[PBEsol] B4 MgO: lowest optical phonon frequency at Γ (imaginary shown as negative) = 191.8 cm-1, mean electronic dielectric constant ε∞ = 3.010, long-wavelength index of refraction (isotropic average) = 1.735, Δn (ne − no) = 0.032; vs measured: MgO (periclase, Fm-3m): refractive index = 1.735 (at 589 nm); MgO (rocksalt, Fm-3m): electronic permittivity = 2.95 (single crystal, 295 K, infrared reflectance)
[r2SCAN] B3Ga2P5 (space group Imm2), -1.2% [001] uniaxial strain: electron effective mass = 0.36 mₑ
[PET-OMat-S (machine-learned potential)] VNbS4 (space group I-4m2): volume per atom = 19 Å^3/atom
[r2SCAN] ordered In0.75Al0.25Sb (space group Cm), (010) biaxial strain, ε∥ = +3%, ε⊥ = 0: mean nearest-neighbour (NN) spacing = 2.813 Å, minimum first-shell distance around Sb = 2.749 Å, first-shell Sb bond distance (max.) = 2.932 Å
[HSE06@PBE] GaLiO2 (space group P4/mmm): calculated minimum vertical band gap = 3.263 eV; vs measured: GaLiO2 (orthorhombic, Pna21): band gap = 5.6 eV
[PBEsol] MgZnSi2O6 (space group R3), +1% biaxial strain in the (10-10) plane: strain-induced change in total energy = 1.931 meV/atom, mean in-plane stress σ∥ (positive = tensile) = 3.764 GPa
[mBJ] Cd2MgTe3 (space group P3m1), +1% biaxial strain parallel to (0001): calculated minimum vertical band gap = 2.094 eV
[r2SCAN] Ag2O11Ta4 (space group R-3c), at the lattice parameters of Na2Ta4O11: directionally averaged hole effective mass (harmonic mean) = 2.071 mₑ
[Stillinger-Weber (force field)] Cd4HgZnS6 (space group Cm), at 3 GPa: volume per atom = 23 Å^3/atom
[MACE-MPA-0 (machine-learned potential)] AsGa2Al3N6 (space group Cm): G_Hill = 41.74 GPa, VRH Young's modulus = 113.8 GPa
[MACE-MPA-0 (machine-learned potential)] BiNbO4 (space group Cmmm): volume per atom = 15 Å^3/atom; vs measured: BiNbO4 (P-1): volume = 13.55 Å³/atom (diffraction)
[MACE-MPA-0 (machine-learned potential)] InNSn2 (space group P6_3/mmc): B0 = 46 GPa
[r2SCAN+D3(BJ)-ATM] ReS5Se3Ti3 (space group P3m1), at the lattice parameters of Mo3ReS5Se3: density of electronic states g(E) within roughly 0.4 eV on either side of the Fermi level = 0.386 states/eV per atom, spin polarisation in the vicinity of the Fermi level = 16.40 %, maximum atom-resolved spin moment = 0.433 μ_B
[PBE] N3Sc2Y (space group P-3m1), -2.4% biaxial strain parallel to (0001): lattice constant a = 3.211 Å, c lattice constant = 8.140 Å, mass density = 5.045 g/cm3, mean nearest-neighbour (NN) spacing = 2.282 Å, minimum first-shell distance around N = 2.264 Å, first-shell N bond distance (max.) = 2.364 Å
[PBEsol] NbO6Pb2Sc (space group Amm2): lattice constant a = 8.033 Å, length of lattice vector b = 5.794 Å, c lattice constant = 5.894 Å, mass density = 7.848 g/cm3, mean nearest-neighbour (NN) spacing = 2.031 Å, minimum first-shell distance around Nb = 1.864 Å
[PBE] Mg4O8SiSn (space group F-43m), +3% biaxial strain parallel to (001) (remark: without LO-TO splitting): highest-frequency Γ mode without LO–TO splitting = 726 cm-1